We ran r2SCAN meta-GGA on Ni2CuAgSn2 (space group Amm2) and found that its average volume per atom is 17.3 A^3/atom.

We ran MACE-MPA-0 (machine-learned potential) on BaThSb2 (space group R-3m) and found that its average volume per atom is 38.0 A^3/atom.

We ran GGA-PBEsol on silver aluminium sulfide (space group P3m1) and found that its average volume per atom is 17.9 A^3/atom. In the lab, it shows a volume of 18.14 Å³/atom (diffraction).

When MnAgIn2Se3S (space group Cm) is calculated with MACE-MPA-0 (machine-learned potential), the average volume per atom is 27.9 A^3/atom.

When AlAsS4 (space group I-4) is calculated with PET-OMat-S (machine-learned potential), the average volume per atom is 25.5 A^3/atom.

When Pb4Sn2S2Te3Se (space group Amm2) is calculated with HSE06 hybrid DFT, the average volume per atom is 31.3 A^3/atom.

We ran r2SCAN meta-GGA on Ti3TaMo8 (space group Immm) and found that its average volume per atom is 15.9 A^3/atom.

We ran r2SCAN meta-GGA on LiCa2Y3S6 (space group C2/m) and found that its average volume per atom is 21.5 A^3/atom.

We ran GGA-PBEsol on HfZrCSb (space group P-3m1) and found that its average volume per atom is 17.2 A^3/atom.

We ran PET-MAD-S 1.6 (machine-learned potential) on CsSrSbBr6 (space group P312) and found that its average volume per atom is 44.7 A^3/atom.

We ran EAM (force field) on ZrCuAl (space group P-62m) (remark: doubtful: it relaxed to a cell whose proportions differ from the given one's by over 8%) and found that its average volume per atom is 16.5 A^3/atom.

We ran r2SCAN meta-GGA on Zr2N2O (space group I4/mmm) and found that its average volume per atom is 17.8 A^3/atom.